Simulation summary

With DFT-HSE06, we obtain for Cd3CaO4 (space group Cmmm) (+1% biaxial strain in the (001) plane, other dimensions held) an average nearest-neighbor distance of 2.382 Å, a shortest Cd–neighbor distance in the first coordination shell of 2.383 Å and a distance from cadmium to the furthest atom in its first coordination sphere of 2.390 Å.
With DFT-r2SCAN, we obtain for YAlGeO5 (space group Pbam) (+4.5% biaxial strain in the (010) plane) a m_e* of 0.45 m₀.
Calculations on WCu3 (space group I4/mmm) with WC yield a near-Fermi-level density of states (DOS, window half-width ≈ 0.4 eV) of 0.608 states/eV per atom.
With DFT-r2SCAN, we obtain for SmAgPb (space group P63mc) a magnetic moment per atom of 1.87 μB per atom.
Calculations on TaIrP (space group Pnma) with PET-MAD-S 1.6 (machine-learned potential) (remark: without LO-TO splitting) yield a highest optical phonon frequency at Γ of 418 cm⁻¹.
With SevenNet-l3i5 (machine-learned potential), we obtain for Ti2FeAuCo2Al2 (space group P-4m2) (+1.5% biaxial strain in the (001) plane, other dimensions held) (remark: doubtful: it relaxed to a cell whose proportions differ from the given one's by over 8%) an E_strain of 5.633 meV atom⁻¹ and an average in-plane stress (tensile positive) of 4.394 GPa.
With TPSS, we obtain for IrNi4Ag (space group P3m1) a near-Fermi-level density of states (DOS, window half-width ≈ 0.2 eV) of 1.489 states/eV per atom, an electron spin polarization in an energy window around E_F of -60.83 % and a maximum atom-resolved spin moment of 0.731 μ_B.
Calculations on brownmillerite Sr2In2O5 (+0.8% biaxial strain in the (100) plane) with DFT-HSE06 yield a theoretical direct band gap of 2.313 eV.
With DFT-r2SCAN, we obtain for LaMnGe (space group P4/nmm) (+2% uniaxial strain along [001], other dimensions held) (remark: doubtful: it relaxed to a cell whose proportions differ from the given one's by over 8%) a near-Fermi-level density of states (DOS, window half-width ≈ 0.2 eV) of 0.497 states/eV per atom, an electron spin polarization in an energy window around E_F of -62.25 %, a maximum atom-resolved spin moment of 4.089 μ_B, an element-resolved orbital moment for the most magnetic element of 0.006 μ_B, an E_strain of 2.104 meV atom⁻¹ and a σ_uniaxial (tensile > 0) of 1.403 GPa. When unstrained LaMnGe (P4/nmm) is measured, the ordered moment is 2.41 μB (for Mn, 280 K, neutron powder diffraction).
Calculations on YHCl2 (space group P63/mmc) (+0.5% uniaxial strain along [1-100]) with DFT (LDA) yield a theoretical direct band gap of 3.843 eV.
With DFT (LDA), we obtain for Ta5WMn4 (space group P4/mmm) a near-Fermi-level density of states (DOS, window half-width ≈ 0.2 eV) of 0.523 states/eV per atom.
Calculations on ordered In0.5Ga0.5S0.25Se0.75 (space group Pm) with N12-SX yield a theoretical direct band gap of 1.682 eV.
With DFT-PBEsol, we obtain for TaTiCo3Al3 (space group Pmm2) a near-Fermi-level density of states (DOS, window half-width ≈ 0.2 eV) of 0.767 states/eV per atom.
Calculations on ordered Ga0.4Al0.6P (space group R3m) (+3.6% uniaxial strain along [11-20], other dimensions held) with PET-MAD-S 1.6 (machine-learned potential) yield an E_strain of 12.04 meV atom⁻¹ and a σ_uniaxial (tensile > 0) of 5.108 GPa.
Calculations on YbCuGe (space group P63/mmc) with DFT-r2SCAN yield a volume of 18.4 Å³ per atom. In the lab, YbCuGe (P63mc) shows a volume of 18.04 Å³/atom (diffraction).
Calculations on CO2 (carbon dioxide) (space group Pa-3) (at 1.5 GPa) with HSEsol (remark: doubtful) yield a hole effective mass m_h* harmonically averaged over directions of 4.019 m₀.
Calculations on Sr2BiSbO4BrCl (space group Pm) (at 4 GPa) with DFT-HSE06 yield a volume of 20.5 Å³ per atom.
Calculations on NiPtBi3 (space group P21/m) (-1.5% uniaxial strain along [001]) with DFT-PBEsol yield a volume of 22.8 Å³ per atom.
With rev-vdW-DF2, we obtain for HfVSe4 (space group P21/m) (spins ferromagnetic) a volume of 22.5 Å³ per atom.
Calculations on Cs2CaMn2Te4 (space group C2/m) with DFT-r2SCAN yield a shortest Te–neighbor distance in the first coordination shell of 2.682 Å and a distance from tellurium to the furthest atom in its first coordination sphere of 2.795 Å.
Calculations on HfS3 (hafnium trisulfide) (space group P21/m) (+3% uniaxial strain along [100]) with HSE06+D3 yield a distance from sulfur to the furthest atom in its first coordination sphere of 2.754 Å and a mean strain normal to the load axis of -0.418 %.
With DFT-PBEsol, we obtain for CsRbNiH4 (space group I-4m2) a Hill-averaged shear modulus G_H of 5.81 GPa, a VRH Young's modulus of 15.30 GPa, an elastic stiffness coefficient c11 of 18.11 GPa, an elastic stiffness coefficient c12 of 10.80 GPa and an elastic stiffness coefficient c13 of 10.13 GPa.
Calculations on BaSrSbBr (space group R3m) with DFT-PBEsol yield a m_e* of 0.39 m₀.
Calculations on SrSiF6 (strontium hexafluorosilicate) (space group R-3) with GAM yield a m_e* of 0.57 m₀.